formula	space group	system	method	remark	result	measured
ScInAl2N4	C2/m	-	DFT-r2SCAN	-	lowest optical-branch frequency at the BZ center (negative for an imaginary mode) 169.8 cm^-1; lattice thermal conductivity at 300 K, averaged over x, y and z 12.59 W/(m K); average lattice thermal conductivity of the isotopically pure crystal at 300 K 12.60 W/(m K)	-
PtSb₂	Fm-3m	-	DFT-r2SCAN	without LO-TO splitting	highest-frequency Γ mode without LO–TO splitting 127 cm^-1	PtSb2 (Pa-3): highest zone-centre phonon = 202 cm⁻¹ (single crystal, 295 K, far-infrared reflectivity)
La₂Cu₂GeAl	P-6m2	using the La₂Cu₂GeSn cell parameters	vdW-DF	-	DOS near E_F (about ±0.2 eV) 0.858 states/eV per atom	-
Sc2Te2Se	Cc	+1.5% shear strain between [010] and [001]	MS1	-	calculated smallest direct gap 0.986 eV	-
PdNiGe	P4/nmm	+1.5% biaxial strain in the (110) plane, other dimensions held	PET-OMAD-S (machine-learned potential)	-	strain energy 7.301 meV per atom; ⟨σ_∥⟩ (tension positive) 5.657 GPa	-
Mg3SnSe4	Cmmm	-	DFT-PBEsol	-	bulk modulus 62 GPa	-
AuMoZr₂	Fm-3m	biaxial ε_∥ = +1%, (001) plane	HISS	-	DOS near E_F (about ±0.2 eV) 0.724 states/eV per atom; average band velocity magnitude at E_F 4.042 10⁵ m/s; strain energy 2.919 meV per atom; ⟨σ_∥⟩ (tension positive) 2.411 GPa	-
HfMgSiO₅	Cc	pressure: 4 GPa	PET-OMAD-S (machine-learned potential)	-	volume per atom 11.7 Å³ per atom	-
Sn₃S₃Se₂Te	P3m1	using the Zr₃S₃Se₂Te cell parameters	r²SCAN+rVV10	-	mean NN distance 2.662 Å; mean Sn-site bond distance (CN = 6) 2.678 Å	-
LiTaN2	R-3m	-	SevenNet-0 (machine-learned potential)	-	arithmetic mean of the Voigt and Reuss shear moduli 46.29 GPa; E_Hill 121.2 GPa; single-crystal elastic constant C11 339.6 GPa; single-crystal elastic constant C12 129.7 GPa; single-crystal elastic constant C13 18.77 GPa; single-crystal elastic constant C33 117.5 GPa	-
PtS	P4₂/m	biaxial ε_∥ = -1.5%, (001) plane	DFT-r2SCAN	-	lowest optical-branch frequency at the BZ center (negative for an imaginary mode) 80.38 cm^-1	-
Pt3Cd2	P-3m1	-	DFT-PBEsol	-	DOS near E_F (about ±0.2 eV) 0.581 states/eV per atom; intraband plasma frequency ω_p (isotropic average) 6.222 eV; in-plane Drude plasma frequency 6.537 eV; intraband plasma frequency ω_p (E ∥ c) 5.537 eV; directionally averaged resistivity–mean free path product 8.798 10⁻¹⁶ Ω m²; product of resistivity and electron mean free path in the ab plane 7.329 10⁻¹⁶ Ω m²	-